Calculated properties

Task: estimate the HSE result for CdSc2SnO6 in P-6m2 (at 9 GPa).
Answer: calculated bandgap energy 0.38 eV

Task: estimate the GW (G0W0@PBE) result for MoSTe in R3m (-3% biaxial strain in the (0001) plane).
Answer: calculated min. direct gap 1.386 eV

Task: estimate the GGA-PBEsol result for Sb2RuFeO6 in R3.
Answer: density 6.765 g/cm³, mean NN distance 2.018 Å, length of lattice vector a 5.568 Å, c lattice constant 13.61 Å and mean bond length between the Sb site and its 6 nearest neighbours 2.313 Å

Q: What does r²SCAN give for Mg3NiRhO6 in R-3c?
A: The largest on-site spin moment is 1.620 Bohr magnetons.

Q: What does SCAN give for a two-dimensional (2D) nanosheet of Sb2S3 (antimony(III) sulfide) (uniaxial strain of -0.8% parallel to the shortest primitive vector)?
A: The CBM depth below vacuum is 5.15 eV.

Task: estimate the revTPSS result for hcp titanium ((0001)-plane biaxial strain: +1.6%).
Answer: mean atomic volume 17.3 Å³/atom
When unstrained Ti (P63/mmc) is measured, the volume is 17.64 Å³/atom (diffraction).

Task: estimate the GLLB-SC result for NbS2Cl2 in C2/m (uniaxial strain ε = -2.4% along [100]).
Answer: electron band mass 2.37 m0

Task: estimate the GGA-PBEsol result for MgCdHF3 in Cmcm (under 3 GPa).
Answer: mean atomic volume 12.0 Å³/atom